{"formula": "calcium peroxide (CaO2)", "sg": "C2/c", "case": "-4.5% biaxial strain parallel to (001), zero out-of-plane strain", "xc": "GW (G₀W₀@r2SCAN)", "calculated band gap [eV]": 6.33}
{"formula": "defect chalcopyrite CdAl2Se4", "sg": "I-4", "xc": "HSE06 hybrid DFT", "calculated band gap [eV]": 3.08, "measured": "band gap 3.07 eV (single crystal, 85 K, transmittance and reflectance)"}
{"formula": "AlBa2O6V", "sg": "Fm-3m", "case": "at the lattice parameters of Sr2AlVO6", "xc": "GGA-PBEsol", "calculated band gap [eV]": 1.48}
{"formula": "Ge2NiPtSi2", "sg": "R-3m", "case": "under uniaxial strain of +2.4% in the [0001] direction", "xc": "HSE06 hybrid DFT", "calculated band gap [eV]": 0.00}
{"formula": "HfSSe", "sg": "P3m1", "case": "under 2 GPa", "xc": "DFT-LDA", "calculated band gap [eV]": 0.00}
{"formula": "hexagonal cadmium selenide", "xc": "BEEF-vdW", "calculated band gap [eV]": 0.54, "measured": "band gap 1.7 eV (300 K)"}
{"formula": "CaCrMnP2", "sg": "I-4m2", "case": "+1.5% biaxial strain parallel to (100)", "xc": "vdW-DF2", "calculated band gap [eV]": 0.00}
{"formula": "C2Hf2NNb", "sg": "I4mm", "xc": "HISS+SOC", "calculated band gap [eV]": 0.00}
{"formula": "Cd2PbSTe2", "sg": "P3m1", "xc": "DD-RSH-CAM", "calculated band gap [eV]": 1.46}
{"formula": "CN2NbTa5", "sg": "P3m1", "xc": "HSE06 hybrid DFT", "calculated band gap [eV]": 0.00}
{"formula": "CsKLi2ZrSe4", "sg": "P2", "case": "-3% uniaxial strain along [100], other dimensions held", "xc": "GGA-PBEsol", "calculated band gap [eV]": 2.33}
{"formula": "AgFrS", "sg": "Cmcm", "xc": "HSE06 hybrid DFT", "calculated band gap [eV]": 2.66}